First-principles data

| Formula | Symmetry | System | observed | Method | Remark | Result |
|---|---|---|---|---|---|---|
| HfSiO4 | I41/amd | -1% biaxial strain in the (100) plane | unstrained HfSiO4 (I41/amd): highest zone-centre phonon = 1022 cm⁻¹ (powder, Raman spectroscopy) | r²SCAN | without LO-TO splitting | ω_max(Γ) 1051 cm-1 |
| ScTiNO2 | #24 | - | - | MACE-MPA-0 (machine-learned potential) | - | formation energy per atom -2.68 eV/atom |
| w-aluminium nitride | - | - | formation enthalpy = -318 kJ/mol (hexagonal, 298.15 K) | N12 | - | formation energy per atom -1.27 eV/atom |
| YRhPO | P4/nmm | - | - | HSE | doubtful: it includes the strain energy of another functional's geometry | formation energy per atom -2.23 eV/atom |
| TiNbC2 | Pmm2 | on the lattice of WNbC2 | - | LDA (VWN) | - | electronic density of states near the Fermi level (within about 0.2 eV) 0.846 states/eV per atom; Fermi-surface average of v_F 2.680 10⁵ m/s |
| Ba4SiGeO8 | #31 | at 4 GPa | - | HSE | - | lowest zone-center optical phonon frequency (negative if imaginary) 42.59 cm-1 |
| In3GaP3Sb | #160 | - | - | r²SCAN | - | unit-cell edge length a 4.217 Å; lattice parameter c 41.27 Å; density 4.929 g/cm^3; average nearest-neighbor distance 2.518 Å; shortest Sb–X distance (X in the first shell) 2.611 Å; longest Sb bond length in the first coordination shell 2.829 Å |
| Ba3GeO5 | #215 | - | - | SevenNet-l3i5 (machine-learned potential) | - | lowest zone-center optical phonon frequency (negative if imaginary) 57.63 cm-1 |